First-principles data

Compound	Symmetry	Method	Maximum percentage of non-O, non-H atoms lost to dissolution or gas evolution at pH 7 from −0.7 to 0.7 V [%]	V(O-containing solid products)/V(parent) at maximum ΔG_pbx over −0.7 to 0.7 V, pH 7	Largest thermodynamic driving force for aqueous decomposition at pH 7 over the −0.7 to 0.7 V potential window [eV atom⁻¹]
nevskite (bismuth monoselenide)	-	a Pourbaix diagram (r2SCAN+rVV10, with tabulated energies of ions and oxides)	50	0.0	0.68
orthorhombic Pd₃K₂S₄	Fmmm, no. 69	a Pourbaix diagram (r2SCAN, with tabulated energies of ions and oxides)	67	0.0	1.43
orthorhombic CdYCsSe₃	Cmcm, no. 63	a Pourbaix diagram (r2SCAN, with tabulated energies of ions and oxides)	100	0.0	0.95
LaBiOSe2	P4/nmm	a Pourbaix diagram (r2SCAN+rVV10, with tabulated energies of ions and oxides)	75	0.0	0.54
tetragonal ZnHgTe₂	I4̄2d, no. 122	a Pourbaix diagram (r2SCAN, with tabulated energies of ions and oxides)	75	0.0	0.62
Tl2PbSnSe4	C2	a Pourbaix diagram (r2SCAN+rVV10, with tabulated energies of ions and oxides)	88	0.2	0.64
Bi4Te3Se3	R3m	a Pourbaix diagram (r2SCAN+rVV10, with tabulated energies of ions and oxides)	60	0.7	0.71
monoclinic ZnCd₃Te₂Se₂	C2, no. 5	a Pourbaix diagram (r2SCAN, with tabulated energies of ions and oxides)	58	0.6	0.61
orthorhombic Bi₄Se₃S₃	Pmn2₁, no. 31	a Pourbaix diagram (r2SCAN+rVV10, with tabulated energies of ions and oxides)	60	0.9	1.32
monoclinic Hg₃Tl₂Te₂Se₂	C2/c, no. 15	a Pourbaix diagram (r2SCAN, with tabulated energies of ions and oxides)	67	0.0	0.41
orthorhombic GaCdAgSe₃	C222₁, no. 20	a Pourbaix diagram (r2SCAN, with tabulated energies of ions and oxides)	67	0.2	0.52
rhombohedral CuYOSe	R3̄m, no. 166	a Pourbaix diagram (r2SCAN+rVV10, with tabulated energies of ions and oxides)	67	0.3	0.40
Bi4Pt3Se3	P31m	a Pourbaix diagram (r2SCAN+rVV10, with tabulated energies of ions and oxides)	30	0.0	0.64